Simulation summary

## Zn35OTe27S7 in P1
HSEsol results
volume: 25.4 Å³ per atom

## sulvanite-type copper tantalum selenide
r²SCAN+rVV10 results
volume: 22.1 Å³ per atom

## Zn₂(NH₃)Se₂ in Pmn2₁
r²SCAN+rVV10 results
volume: 15.3 Å³ per atom

## TlZr₂Se₄ in Cmcm
r²SCAN+rVV10 results
volume: 24.8 Å³ per atom

## BaNb₈O₁₄ in Pbam
DFT-r2SCAN results
volume: 12.5 Å³ per atom

## SrCa₂Al₂N₄ in Pnna
DFT-r2SCAN results
volume: 14.4 Å³ per atom

## Sc₂Zr₂Tl₂C₃ in R3̄m
DFT-r2SCAN results
volume: 17.2 Å³ per atom

## NiPt₆Zn₂ in I4/mmm
DFT-r2SCAN results
volume: 14.3 Å³ per atom

## Ag₇GeS₆ in P2₁3
DFT-r2SCAN results
volume: 20.4 Å³ per atom

## Na₂LiBiO₄ in P1̄
r²SCAN+rVV10 results
volume: 12.1 Å³ per atom

## Ag₆In₆SbTe₅S₅At in P1
HSEsol results
volume: 29.1 Å³ per atom

## copper indium selenide in Cmmm
r²SCAN+rVV10 results
volume: 25.5 Å³ per atom
expt.: CuInSe2 (I-42d): volume = 24.26 Å³/atom (diffraction)

## Zn2PSe2S in C2/m
DFT-HSE06 results
volume: 25.2 Å³ per atom

## Si₂C₂H in P3̄m1
r²SCAN+rVV10 results
volume: 10.2 Å³ per atom

## AgZnInTe3 in Cm
r²SCAN+rVV10 results
volume: 31.7 Å³ per atom

## Cs₂Li₃WAs₃Se in Pc
DFT-r2SCAN results
volume: 27.6 Å³ per atom